Computed values

When Ir$_2$TiZn (P4/mmm) is calculated with PET-OMAD-S (machine-learned potential), the volume is 13.9 Å³ per atom. We ran PET-OMAD-S (machine-learned potential) on A15 PdV$_3$ (Pm$\bar{3}$n) and found that its volume is 13.4 Å³ per atom. Experiment gives PdV3 (Pm-3n) a volume of 14.07 Å³/atom (diffraction). We ran HSE on Ni$_2$Sc$_3$Zn (P4/mmm) (under biaxial strain of +2.4% in the (100) plane) and found that its volume is 17.1 Å³ per atom. We ran PET-OMat-S (machine-learned potential) on Cu3ZnGa2 (P4/mmm) and found that its volume is 13.6 Å³ per atom. When Rb2LiAlH6 (P-3m1) is calculated with GGA-PBEsol, the volume is 14.1 Å³ per atom. We ran GGA-PBEsol on C$_2$HfV$_2$ (R$\bar{3}$m) and found that its volume is 11.4 Å³ per atom. When IrPt2Zn (P4/mmm) is calculated with SCAN, the volume is 14.0 Å³ per atom. When Sc2TeS (R3m) (+2% biaxial strain in the (11-20) plane) is calculated with r²SCAN, the volume is 21.7 Å³ per atom.